compound	space group	system	experiment	theory	remark	volume [Å³ per atom]
Hf3Nb2S10	I4/mmm	-	-	SCAN	-	19.2
HgMgAsBr	R3m, #160	-	-	LDA	-	28.4
IrPt	C2/m	at 6 GPa	-	PBE	-	14.8
Nd2SbO2	I4/mmm, #139	ε_biax = +1% in the (110) plane	-	PET-OMat-S (machine-learned potential)	-	22.4
ordered W0.5Mo0.5O3	P4mm, #99	-	-	LDA+U	-	13.7
clinoenstatite (magnesium metasilicate)	-	-	volume = 10.61 Å³/atom (diffraction)	r2SCAN+rVV10	-	10.3
gallium(III) nitride (GaN)	Fmm2, #42	pressurized to 1.5 GPa	GaN (P63mc) at ambient pressure: volume = 11.52 Å³/atom (diffraction)	GFN1-xTB (tight binding)	doubtful: it relaxed to a cell whose proportions differ from the given one's by over 8%	13.6
ordered TiSi0.5Ge1.5	C2, #5	-1% uniaxial deformation along [001]	-	PET-MAD-S 1.6 (machine-learned potential)	-	15.3